Calculated properties

RbAlO2 [Fd-3m, cubic] by PBEsol -> lattice parameter a 8.044 Å, crystal density 3.687 g/cm^3, average distance from each atom to its closest neighbor 2.140 Å, shortest bond length from Rb to its first coordination sphere 3.335 Å, maximum distance from Rb to its first-shell neighbors 3.483 Å [measured: a = 7.91 Å (diffraction)]